Simulation summary

Compound; Symmetry; Functional; Remark; Formation enthalpy [eV/atom]; expt.
BaIn4Ga3; P4/mmm; DFT (LDA); -; -0.30; -
GeSiO4; I-4m2; DFT-PBEsol; -; -2.15; -
SrBaTi2O6; Fm-3m; DFT-PBE; doubtful: it includes the strain energy of another functional's geometry; -3.07; -
ferroelectric LiTaO3; R3c; vdW-DF-C09; -; -2.94; formation enthalpy = -1416 kJ/mol (rhombohedral, powder, 298 K, oxide melt solution calorimetry with thermochemical cycle)